Calculated properties

crystal & symmetry & case & experiment & functional & remark & result \\
\hline
antifluorite Rb$_2$O & - & - & volume = 25.52 Å³/atom (diffraction) & HSE & - & volume 25.9 Å³ per atom \\
wurtz-stannite ZnAg$_2$SiS$_4$ & - & - & ZnAg2SiS4 (monoclinic, Pc): band gap = 3.28 eV (direct) & HSE12s & - & calculated band gap 2.67 eV \\
NiMnSrAs$_2$ & I$\bar{4}$m2 & Fe substituting for Mn, 1 in 5 & - & r²SCAN & - & substitution energy 0.60 eV \\
Nb2MnSi2 & P4/mbm & (100) surface, 6.3 Å film & - & MACE-MPA-0 (machine-learned potential) & not the ground state & surface energy 2.15 J/m² \\
Al$_2$Cu$_4$Ni (11$\bar{2}$0) & R3m & 6.6 Å film & - & r2SCAN+rVV10 & - & surface energy 1.77 J/m² \\
AlScY$_2$O$_6$ & R$\bar{3}$ & - & - & GGA-PBEsol & - & elastic constant C13 60.50 GPa; elastic constant C33 243.4 GPa; elastic constant C44 61.14 GPa; Poisson's ratio (Hill average) 0.281; longitudinal speed of sound in a polycrystal 7.161 km/s; transverse speed of sound in a polycrystal 3.955 km/s \\
KRhTe2 & R3m & (11-20) surface, 10.2 Å film & - & r²SCAN & - & ionization energy 3.66 eV \\
TlSe-type KInS2 & I4/mcm & Cd substituting for In, 1 in 8 & - & HSE & - & calculated widest gap near the Fermi level 3.185 eV; calculated gap between filled and empty levels 0.000 eV \\
delafossite AgInO2 & R-3m & V substituting for In, 1 in 7 & undoped AgInO2 (3-layer polytype, R-3m): band gap = 2.05 eV (powder, diffuse reflectance) & r2SCAN+D3(BJ)-ATM & - & calculated widest gap near the Fermi level 0.949 eV; calculated gap between filled and empty levels 0.000 eV \\
ZnSr$_2$Ba & C2/m & - & - & HSEsol & - & density of states within about 0.4 eV of the Fermi level 0.838 states/eV per atom \\
GaTi$_4$C$_2$As (11$\bar{2}$0) & P$\bar{6}$m2 & 7.7 Å film & - & r²SCAN & - & calculated band gap 0.00 eV \\
BeNaP (100) & P4/nmm & 11.2 Å film & - & N12-SX & - & calculated band gap 2.07 eV \\